First-principles data

With RPBE, we obtain for W4/Rh(111) (most favorable adsorption geometry found, cluster unreacted with the surface) (remark: the same calculation in r2SCAN+rVV10 missed its lab check) a per-atom dissociation energy of the supported cluster into isolated adatoms of 0.28 eV, a reaction energy for cluster(N) → cluster(N−1) + isolated adatom, all adsorbed of 0.45 eV, an energy per atom above the bulk-metal reference of 1.47 eV, a per-atom atomization energy of the supported cluster, to free atoms and the bare surface of 6.19 eV and an E_2 + E_2 − EN (adsorbed clusters, N the total number of atoms) of 1.64 eV.

With DFT-r2SCAN, we obtain for AuCu3-type LuPt3 a unit cell dimension a of 4.052 angstrom. Experiment gives it a = 4.027 Å (diffraction).

With r2SCAN-D4//ωB97X-D3(BJ), we obtain for GeCl2(NCO)⁺ formation from gas-phase GeCl3(NCO) (e⁻ + GeCl3(NCO) → GeCl2(NCO)⁺ + Cl + 2e⁻) (remark: not checked against measurements) a minimum energy thermochemically required for the reaction at 0 K of 12.20 eV.

With DFT-r2SCAN, we obtain for Sc-substituted m-phase HfO2 (P21/c) with a Sc cation fraction of 6.25% and a compensating O-vacancy fraction of 1.56% (stress-free, Hf30Sc2O63 SQS supercell, one configuration) (remark: not checked against measurements) a calculated E_gap (counting any defect levels) of 4.10 eV.

With LAK on r2SCAN geometries, we obtain for an O atom (of a hydroxyl; neighbours Ga at 1.98 Å (which has 4 O), Zn at 2.04 Å (4 O), Zn at 2.05 Å (4 O); H at 0.974 Å; 0.97 Å from the defect) at an O vacancy holding two H (charge +2; as one H on metal and a hydroxyl; the missing O was bonded to 3 Ga; nearest metals Ga at 1.6 Å, Ga at 2.0 Å, Ga at 2.3 Å, Zn at 3.1 Å and Ga at 3.2 Å) in amorphous gallium zinc oxide with an atomic Ga:Zn ratio of 2:1 (remark: such values missed their lab check; a learned potential made the glass) a ¹⁷O quadrupole coupling constant (C_Q) of -6.20 MHz and a η (EFG) of 0.63.

Calculations on interstitial H in amorphous In-Ga-Sn-Zn oxide (In:Ga:Sn:Zn = 2:1:1:2) (charge -1, hydroxyl O bonded to In at 2.22, 2.27 and 2.34 Å, next O at 2.06 Å from H) with DFT-r2SCAN (remark: a learned potential made the glass; this method's wavenumbers just missed their lab check) yield an O-H stretching frequency in the harmonic approximation of 3480 1/cm, a d(O–H) of 0.978 angstrom and a Bader charge on H of 0.59 e.

Calculations on the gas-phase reaction MoO2(NEtMe)2 → MoO2(NEtMe) + NEtMe with ωB97M-V//PBE0-D3(BJ) (remark: not checked against measurements) yield a bond dissociation enthalpy, ΔH_298 of 313.3 kJ/mol, a ΔrG (298 K, 1 bar) of 253 kJ/mol, a ΔrG (500 K, 1 bar) of 211 kJ/mol and a ΔrG (700 K, 1 bar) of 170 kJ/mol.

Calculations on OH(ads) on δ-Ni2Si(100), Ni termination, axes chosen so that b < a < c (slab cell with a surface area of 1.05 nm²) with r2SCAN+rVV10//rev-vdW-DF2 (remark: not checked against measurements) yield an average formation energy per adsorbate at a coverage of 1.0 nm⁻², relative to gas-phase H2O and H2 of -0.80 eV, an average formation energy per adsorbate at a coverage of 3.8 nm⁻², relative to gas-phase H2O and H2 of -0.83 eV and an average formation energy per adsorbate at a coverage of 5.7 nm⁻², relative to gas-phase H2O and H2 of -0.70 eV.

With r2SCAN+rVV10, we obtain for a two-layer H-MoTe2 slab with parallel orientation and AbA-BcB stacking order (registry given bottom first, anions in caps) (remark: not checked against measurements) an electrostatic potential offset between vacuum plateaus (top minus bottom) of -51.6 mV, an energy separation of the two uppermost valence bands at the K point of 58 meV, a mean on-site electrostatic potential of the top layer with respect to that of the bottom layer of -49.2 mV and an areal density of electrons transferred from the bottom to the top layer of 1.53 ×10¹² cm⁻².

With PBEsol on r2SCAN+rVV10 geometries, we obtain for a shorted capacitor of wurtzite Al0.67Sc0.33N (0001) between Pt(111) electrodes (6 cation planes thick, ordered alloy with zigzag chains of the rarer cation, fcc Pt strained to fit the film, abrupt single-domain model) (remark: the same calculation in r2SCAN+rVV10 missed its lab check; the film is so thin that its interfaces distort its middle; includes any change in the interface's bonding) a ΔφBn on switching P from pointing toward the electrode to pointing away from it of -0.20 eV.

Calculations on *NH3 → *NH2 + *H on N(CH3)2*-precovered Mo(110), 4.5 N(CH3)2* nm⁻² (slab cell with a surface area of 1.12 nm²) with harmonic transition-state theory on optB88-vdW//rev-vdW-DF2 (remark: the same calculation in rev-vdW-DF2 missed its lab check on clean surfaces' barriers; the layer rearranges into a higher form than its reference, and a lower one may exist; the barrier may be too high, as the path starts above the reactants' lowest state) yield a lg(k_fwd/s⁻¹) at 200 °C of 5.6, a lg(k_fwd/s⁻¹) at 300 °C of 6.7, a lg(k_fwd/s⁻¹) at 400 °C of 7.5 and a log10 of the backward rate constant in site⁻¹ s⁻¹ at 300 °C and unit coverages of -2.0.

Calculations on a Zn atom (bonded to 4 O at 1.94 to 2.04 Å) in InGaZnO4 (amorphous, low density, 5.24 g/cm³) (non-defective cell, melt-quench realization 7) with HSE06 on r2SCAN geometries (remark: such values missed their lab check; a learned potential made the glass) yield a C_Q (e²qQ/h) of ⁶⁷Zn of -9.0 MHz.